| Compound | Space group | Case | Method | Remark | Result | experiment |
|---|---|---|---|---|---|---|
| WYO3N | P41 | - | HSE06, on the structure from r2SCAN, of the electrons alone, at long wavelengths | - | optical birefringence from the HSE06 hybrid functional 0.039; n (HSE06) 2.148 | - |
| IrRhSe3 | P21/c | - | r2SCAN+rVV10 | - | bulk modulus 147 GPa | - |
| ReF4 (rhenium tetrafluoride) | I4/mmm | (102) slab | r2SCAN+rVV10 | - | surface energy per unit area 0.53 J/m² | - |
| Al3Ga4Sr4Ge16 | P-43n | - | r2SCAN | - | formation energy -0.29 eV per atom | - |
| HfLu2O5 | Cmcm | - | r2SCAN | - | formation energy -3.81 eV per atom | - |
| BaSe2 (barium diselenide) | P63/mmc | - | optB86b-vdW | - | mean atomic volume 39.0 A^3/atom | BaSe2 (C2/c): volume = 33.10 Å³/atom (diffraction) |
| MgSb2S4 | R-3m | - | HSE06 | - | calculated VBM–CBM gap 1.30 eV | - |
| Mg2ZrAlB8 | P6/mmm | - | r2SCAN | - | shear modulus 141 GPa; Young's modulus E 335 GPa | - |
| GeSi2Se6 | C2/c | - | HSEsol | - | formation energy -0.39 eV per atom | - |
| Sr6YGa(BO3)6 | R-3 | - | HSE06 | - | calculated direct gap Eg^dir 6.60 eV | - |
| Ni4FeGd(110) slab | Cmmm | - | r2SCAN | - | surface energy per unit area 1.98 J/m² | - |
| SnLiS | C2/m | - | r2SCAN | - | net spin moment 0.00 μB per atom | - |
| Cs5GeSbAs2 | Pnma | - | HSE06 | - | mean atomic volume 44.5 A^3/atom | - |
| Ga2SnTe4 | I422 | - | an independent-particle absorption spectrum (r2SCAN+rVV10, shifted to HSE06's gap) | by direct transitions alone, 0.18 eV above the indirect gap | photon energy at which the absorption coefficient reaches 1 μm⁻¹ 1.38 eV | - |
| Y2SbTe3 | P-4m2 | - | r2SCAN+rVV10 | - | density 6.65 g/cm³; formation energy with respect to competing phases 55 meV per atom; E_coh per atom 4.52 eV per atom | - |
| ZnIn2S4 (zinc indium sulfide) | R3m | - | a photodiode's simulation (drift-diffusion, with HSE06's gap and carriers and r2SCAN+rVV10's spectrum) | - | bandwidth (BW) as a photodiode 6.21 GHz; bandwidth-efficiency product 3.20 GHz; photodiode saturation current density 2473.2 A/cm²; quantum efficiency under 940 nm illumination 52 % | - |
| monoclinic ScOF | P21/c | - | HSE06 | - | calculated VBM–CBM gap 6.40 eV | - |
| SnGeS2 | R3m | temperature: 900, bands: hse06, carriers: holes, doping: 19 | AMSET without the carriers' screening of phonons (r2SCAN's bands fitted to HSE06's, with spin-orbit coupling) | - | relative contribution of polar optical phonons to hole scattering in the pure crystal at 900 K 46 %; inverse hole lifetime due to polar phonons in the impurity-free crystal at 900 K 283.9 per ps; AMSET electrical conductivity at 900 K for a hole concentration of 10¹⁹ cm⁻³ 6 S/cm; p-type Seebeck coefficient S (10¹⁹ cm⁻³, 900 K, AMSET) 486 μV/K | - |
| AlGa3Ni3 | R3m | - | r2SCAN | - | square root of the Fermi-surface average of v_F² 6.18 10⁵ m/s; plasma frequency for light polarized along a 6.24 eV; plasma energy along the b direction 6.24 eV; Drude plasma frequency for E ∥ c 5.34 eV | - |
| layered perovskite distrontium ruthenate | - | double counting: following, bands: r2scan, kelvin: 600, wavelength: 633 | r2SCAN+DMFT at 600 K with no U on the anions, paramagnetic | - | energy of the lowest-lying plasmon mode within DMFT (polarisation-averaged or polarised along the best-conducting direction) 1.60 eV | - |
| VOF | P21/m | - | r2SCAN+U+rVV10 | - | shear modulus 87 GPa; Young's modulus E 223 GPa | - |
| Al3Li2KAsP3 | Imm2 | - | HSE06 | - | calculated VBM–CBM gap 0.91 eV | - |
| WTi3C4 | C2/m | - | PBEsol | - | bulk modulus 301 GPa | - |
| Sr2Pb3Si3O11 | P-6 | - | HSE06 | - | calculated VBM–CBM gap 4.18 eV | - |